Computed values

With HISS+SOC, we obtain for Cs4 I5 Li1 [#166] a computed band gap of 4.60 eV.
Experiment gives NaF (Fm-3m) a band gap of 11.5 eV. With GW (G0W0@PBE), we obtain for rock salt sodium fluoride [#225] a computed band gap of 10.57 eV.
As measured, unstrained Li3N (hexagonal alpha-Li3N, P6/mmm) has a band gap of 2.18 eV (single crystal, optical measurement). Calculations on lithium nitride [#221] (under uniaxial strain of -1% in the [001] direction) with BEEF-vdW yield a computed band gap of 0.97 eV.
Calculations on Nb3 W1 [#223] with HSE yield a computed band gap of 0.00 eV.
Measurements on unstrained InSe (P63/mmc) find a band gap of 1.28 eV. Calculations on β-indium monoselenide (under uniaxial strain of -1% in the [1-100] direction) with r2SCAN+D3(BJ)-ATM yield a computed band gap of 0.94 eV.
With SCAN0, we obtain for Sr2SnO2SeS [Cm] (+1% biaxial strain in the (100) plane) a computed band gap of 4.01 eV.
With HSE, we obtain for Ag1 Cd1 Na1 S4 Si1 [#82] a computed band gap of 2.57 eV.
Calculations on Ac1 Na1 Te2 [#166] with DD-r2SCANH yield a computed band gap of 2.86 eV.
When NiSi (Pnma) is measured, the band gap is 0 eV (a metal, no gap). Calculations on nickel monosilicide [#141] with r²SCAN yield a computed band gap of 0.00 eV.
With DD-r2SCANH+SOC, we obtain for Al1 F6 Li1 Rb2 [#164] a computed band gap of 13.25 eV.
With HISS, we obtain for Hf2 S2 Se4 Sn1 [#156] (under biaxial strain of +3% in the (0001) plane, other dimensions fixed) a computed band gap of 1.64 eV.
Calculations on TaNb2WO6 [R3] with HSE12 yield a computed band gap of 0.00 eV.